First-principles data

r2SCAN+rVV10 predicts that delta3-MoN has a calculated energy band gap of 0.00 eV. In the lab, it shows a band gap of 0 eV (hexagonal, ordered, a metal, no gap).
HSE06 predicts that orthorhombic PbHfF₆ (space group Cmme, #67) has a calculated energy band gap of 6.63 eV.
r2SCAN predicts that trigonal Hf₃MoAl₂ (space group P3̄m1, #164) has a calculated energy band gap of 0.00 eV.
HSE06 gives monoclinic Cu₂GeO₃ (space group Cm, #8) (spin-paired calculation) a calculated energy band gap of 1.88 eV.
HSE06 gives Ca5In2Sb2P4 (space group Pbam) a calculated energy band gap of 0.43 eV.
DD-RSH-CAM with spin-orbit coupling gives MgGeN2 (space group I-42d) a calculated energy band gap of 4.65 eV. In experiments on MgGeN2 (Pna21), the band gap is 4.28 eV (film, optical transmittance).
r2SCAN predicts that hexagonal Sc₃Ru₃GeSi₂ (space group P6̄2m, #189) has a calculated energy band gap of 0.00 eV.
HSE06 predicts that LiVS2 (space group P31m) has a calculated energy band gap of 1.07 eV.
HSE06 gives orthorhombic BeAl₂GeN₄ (space group Pmn2₁, #31) a calculated energy band gap of 5.23 eV.
HSE06 gives monoclinic AgBiS₂ (space group C2/c, #15) a calculated energy band gap of 1.73 eV. Experimentally, AgBiS2 (alloy, Fm-3m) has a band gap of 0.98 eV (295 K, UV-Vis-NIR absorption).
HSE06+D3 predicts that 1T-HfS₂ has a calculated energy band gap of 1.59 eV. Experiment gives it a band gap of 2.01 eV (CdI2-type layered hexagonal, single crystal, 300 K, optical absorption).
r2SCAN predicts that Y2MgHfO6 (space group P21/c) has a calculated energy band gap of 5.32 eV.
HSE06 gives rhombohedral BN a calculated energy band gap of 5.40 eV. As measured, it has an optical gap of 5.95 eV (3-layer polytype, 8 K, micro-photoluminescence).
r2SCAN gives hexagonal Mg₂Cu₃Zn (space group P6₃/mmc, #194) a calculated energy band gap of 0.00 eV.
r2SCAN predicts that monoclinic CsCaWReO₈ (space group P2/c, #13) has a calculated energy band gap of 3.47 eV.
HSE06 gives monoclinic PtVB₅P₆O₂₆ (space group P2, #3) a calculated energy band gap of 2.23 eV.